Computed values

Formula & Symmetry & Case & Functional & Remark & Result & expt. \\
\hline
trigonal AlIn$_5$P$_5$As & No. 156 & +2.4% strain along [1$\bar{1}$00], no Poisson relaxation & PBEsol & doubtful: the gap is so narrow that the bands may be inverted & hole mass (harmonic mean over directions) 0.108 m_e & - \\
orthorhombic AlInMn$_4$B$_4$ & No. 65 & AFM stacking of FM (001) layers & PBEsol & - & net moment 0.0 μB/atom & - \\
monoclinic ZrHf$_3$C$_2$N$_2$ & No. 12 & - & LDA (VWN) & - & density of states within about 0.2 eV of the Fermi level 0.244 states/eV per atom & - \\
WTaTe4 & - & sheet, -1.5% biaxial strain in its plane & PBE & - & work function 4.7 eV & - \\
monoclinic Rb$_3$NaH$_4$ & No. 5 & - & r2SCAN & - & volume 24 Å³/atom & - \\
Al4TeSeS2 & Pm & - & GW (G0W0@PBE) & - & theoretical band gap 2.5 eV & - \\
AuAg4 & Ccce & on the lattice of AuSn4 & r2SCAN & doubtful: a control may not isolate what it is meant to, or may not be quite as described & mean distance from the Ag site to its 4 nearest neighbours 2.886 Å & - \\
wurtzite AlP & No. 186 & at 0.5 gigapascals & PBE+D3 & without LO-TO splitting & top optical phonon 438 cm-1 & - \\
MgGeN2 & R-3m & -0.8% uniaxial strain along [0001] & PET-MAD-S 1.6 (machine-learned potential) & - & volume 9 Å³/atom & - \\
rhombohedral Al$_7$GaAg$_4$ & No. 160 & - & PBEsol & - & energy of formation 0.0 eV/atom & - \\
BaSrTi2O6 & P4mm & -1.6% uniaxial strain along [110] & revPBE & doubtful & hole mass (harmonic mean over directions) 1.201 m_e & - \\
GaAlN2 & P3m1 & -3% biaxial strain in the (0001) plane & PBE & - & strain normal to the (0001) plane 1.440 % & - \\
tetragonal Cd$_2$STe & No. 115 & (110) in-plane biaxial strain of +1% & HSE06@PBE & - & theoretical band gap 1.1 eV & - \\
cubic Pb$_3$Sr & No. 221 & (001) in-plane biaxial strain of -3% & LAK & - & mean in-plane stress, positive in tension -1.525 GPa & - \\
Ta2NbP3 & P-62m & - & PBE & doubtful: it includes the strain energy of another functional's geometry & energy of formation -1.0 eV/atom & - \\
cubic Al$_2$NiO$_4$ & No. 227 & - & PBEsol & without LO-TO splitting & top optical phonon 738 cm-1 & Al2NiO4 (alloy, Fd-3m): highest zone-centre phonon 748 cm⁻¹ (nanostructure, Raman) \\
trigonal Be$_3$HgS$_3$Se & No. 156 & - & r2SCAN & - & volume 18 Å³/atom & - \\
PbSnSSe & R3m & - & PET-OMAD-S (machine-learned potential) & without LO-TO splitting & top optical phonon 278 cm-1 & - \\
rhombohedral Ni$_2$CoTeO$_6$ & No. 146 & - & PBE & doubtful: the gap is so narrow that the bands may be crossed or inverted & theoretical band gap 0.1 eV & - \\
Ga4SeTe5 & Cm & at 4 GPa & r2SCAN+D3(BJ) & doubtful: the result may have an error that comes from the set-up or the analysis & mean distance from the Ga site to its first shell of neighbours 2.847 Å & - \\
trigonal Al$_3$Pt$_2$ & No. 164 & at 4 gigapascals & r2SCAN & - & lattice constant a 4.173 Å; lattice constant c 5.161 Å; density 10.05 g/cm³; mean distance to the nearest neighbour 2.494 Å; shortest distance from Pt to its first shell of neighbours 2.478 Å; longest distance from Pt to its first shell of neighbours 2.960 Å & Al3Pt2 (Ni2Al3 type, P-3m1) at ambient pressure: a = 4.207, c = 5.173 Å (powder XRD with LaB6 standard); Al3Pt2 (phase not stated) at ambient pressure: density 9.862 g/cm³ (phase stable below 1794 K, X-ray) \\
SnGe13 & Cm & -1% biaxial strain in the (010) plane & LDA & - & energy relative to the unstrained cell 2.342 meV/atom; mean in-plane stress, positive in tension -1.692 GPa & - \\
orthorhombic CuK$_2$As & No. 63 & - & PBEsol & - & hole mass (harmonic mean over directions) 1.587 m_e & - \\
rhombohedral GaSc$_3$N$_4$ & No. 166 & (0001) in-plane biaxial strain of -3.6% & r2SCAN & - & theoretical band gap 0.6 eV & - \\